Computed values

crystal & symmetry & system & method & remark & result & measured \\
\hline
NiRu & R3̄m & - & SevenNet-0 (machine-learned potential) & - & ΔH_f 0.2 eV per atom & - \\
NiIrSi₂(010) slab & Pmc2₁ & slab thickness = 11.9 Å & PET-OMat-S (machine-learned potential) & - & γ_surf 2.6 J/m^2 & - \\
Ge₃Si & C2/m & Mn incorporated on the Si sublattice (Mn_Si), 1 out of 12 & r2SCAN+rVV10 & doubtful: the moment doesn't fit the electron count, so bands are partly filled on this k-mesh & M_tot per cell 3.508 Bohr magnetons; max. atomic spin moment m_s 3.581 Bohr magnetons & - \\
Al₃Hf₂ & Fdd2 & - & PET-OMat-S (machine-learned potential) & - & ΔH_f -0.4 eV per atom & - \\
L12 Ir₃V(111) slab & - & slab thickness = 8.8 Å & GGA-PBEsol & - & γ_surf 2.9 J/m^2 & - \\
PtHfSi(010) slab & Pnma & slab thickness = 3.9 Å & PET-OMat-S (machine-learned potential) & - & γ_surf 2.0 J/m^2 & - \\
InSb & - & - & GGA-PBE & - & atomic volume 36 Å³ per atom & volume 33.98 Å³/atom (diffraction) \\
Ni2GeSi & Pmn21 & (100) surface, 8.4 Å film & GGA-PBE & - & electron work function 4.5 eV & - \\